GGA-PBEsol run on GeSi7C8 (space group P3m1), +2% uniaxial strain along [0001] finished: volume = 10.7 Å³/atom
GGA-PBEsol run on cubic Br₃CsSn (space group Pm-3m, cubic) (remark: doubtful: the gap is so narrow that the bands may be inverted) finished: electron effective mass = 0.06 m_e
r²SCAN run on As₄In₅P (space group Cm, monoclinic), -3% isotropic strain within the (001) plane finished: longest distance from As to its first shell of neighbours = 2.633 Å, strain normal to the (001) plane = 2.759 %
LAK run on HfSnO4 (space group R-3m) finished: theoretical smallest direct gap = 3.612 eV
GGA-PBEsol run on Ta2Ga3 (space group P4/m) finished: density of states within about 0.2 eV of the Fermi level = 0.476 states/eV per atom, shear modulus (Hill average) = 55.38 GPa, Young's modulus (Hill average) = 149.0 GPa, elastic constant C11 = 232.2 GPa, elastic constant C12 = 99.54 GPa, elastic constant C13 = 144.6 GPa
GGA-PBE run on ScTm (space group P-6m2, hexagonal) finished: magnetic moment = 0.26 μB/atom
GGA-PBE run on PdNiSi2 (space group Pmn21), -1.5% uniaxial strain along [010] finished: density of states within about 0.2 eV of the Fermi level = 0.265 states/eV per atom, uniaxial stress, positive in tension = -2.837 GPa
rev-vdW-DF2 run on BNNiP (space group P-6m2, hexagonal), -1.2% isotropic strain within the (0001) plane finished: lattice constant a = 3.110 Å, lattice constant c = 6.452 Å, density = 3.516 g/cm³, mean distance to the nearest neighbour = 1.796 Å, shortest distance from P to its first shell of neighbours = 1.796 Å, longest distance from P to its first shell of neighbours = 1.796 Å
LDA run on HfMoN (space group P3m1) finished: formation energy = -1.22 eV/atom
LDA run on NbO₆Zr₂ (space group P-3m1, trigonal), +3.6% isotropic strain within the (0001) plane (remark: doubtful: the average over energy may be far from the value at the Fermi level itself, and can even change the other way) finished: density of states within about 0.2 eV of the Fermi level = 0.658 states/eV per atom
PET-MAD-S 1.6 (machine-learned potential) run on NiAs-type MoN (space group P6₃/mmc, hexagonal) (remark: doubtful: it includes the strain energy of another functional's geometry) finished: formation energy = -0.51 eV/atom [experimental value: MoN (phase not stated): formation enthalpy = -17 kcal/mol]
GGA-PBEsol run on SnSi2 (space group Cm) finished: volume = 24.3 Å³/atom
GGA-PBEsol run on CaCl₅Ti (space group C2/c, monoclinic) finished: formation energy = -1.94 eV/atom
GGA-PBEsol run on O₂V (space group I4₁/amd, tetragonal) finished: volume = 10.6 Å³/atom [experimental value: O2V (P21/c): volume = 9.84 Å³/atom (diffraction)]
GGA-PBEsol run on As₃GaIn₃P (space group Pmm2, orthorhombic), under biaxial strain of -3% in the (001) plane, other dimensions fixed (remark: doubtful: the gap is so narrow that the bands may be inverted) finished: hole mass (harmonic mean over directions) = 0.046 m_e
GGA-PBE run on MnPd (space group R-3m, rhombohedral) (remark: not the ground state) finished: density = 8.805 g/cm³, mean distance to the nearest neighbour = 2.700 Å, lattice constant a = 2.871 Å, lattice constant c = 12.79 Å, mean distance from the Mn site to its 12 nearest neighbours = 2.786 Å
LDA run on AlGe₂SbTe₅ (space group P3m1, trigonal), 10% unlike-species pairs, P3m1 ordering (remark: doubtful: it includes the strain energy of another functional's geometry) finished: energy relative to the P3m1 order with 20% unlike pairs = 21.31 meV/atom
PBE+U run on O₉Pb₃V₂Zn (space group P-3m1, trigonal) finished: magnetic moment = 0.00 μB/atom
SevenNet-0 (machine-learned potential) run on CaHgOS (space group P6₃mc, hexagonal), +1.6% isotropic strain within the (0001) plane (remark: without LO-TO splitting) finished: highest zone-center phonon = 460 cm-1
GGA-PBE run on Pd2Ge (space group P63/mmc), at 3 GPa finished: density of states within about 0.2 eV of the Fermi level = 0.536 states/eV per atom
LDA run on AlGaN₃P₃Sb₄ (space group P3m1, trigonal) finished: density = 4.801 g/cm³, mean distance to the nearest neighbour = 2.220 Å, lattice constant a = 3.587 Å, lattice constant c = 44.61 Å, mean distance from the Sb site to its first shell of neighbours = 2.531 Å
RPBE run on Pt (space group Fm-3m, cubic) finished: elastic constant C44 = 58.39 GPa, Poisson's ratio (Hill average) = 0.398, longitudinal speed of sound in a polycrystal = 3.830 km/s, transverse speed of sound in a polycrystal = 1.576 km/s, elastic Debye temperature = 211.3 K [experimental value: C44 = 76.5 GPa (single crystal, 300 K), Poisson's ratio = 0.39 (fcc, 293 K), longitudinal speed of sound = 3.96 km/s (polycrystal, 293 K), transverse speed of sound = 1730 m/s, or 1.73 km/s (293 K), Debye temperature = 240 K (fcc)]
GGA-PBEsol run on CoNiAl (space group P3m1), -0.75% biaxial strain in the (10-10) plane finished: volume = 11.3 Å³/atom
GGA-PBE run on Al₂GaO₆Sc (space group R3, rhombohedral), +3% isotropic strain within the (0001) plane finished: lattice constant a = 5.151 Å, lattice constant c = 13.42 Å, density = 4.276 g/cm³, mean distance to the nearest neighbour = 1.954 Å, shortest distance from Ga to its first shell of neighbours = 1.976 Å, longest distance from Ga to its first shell of neighbours = 2.189 Å